Calculated properties

lime (CaO) / revTPSS / calculated smallest valence-to-conduction band separation at the same k-point: 4.11 eV [experimental value: smallest direct gap = 7.08 eV (assigned to Γ though others put the least direct gap at X, at an unstated temperature)]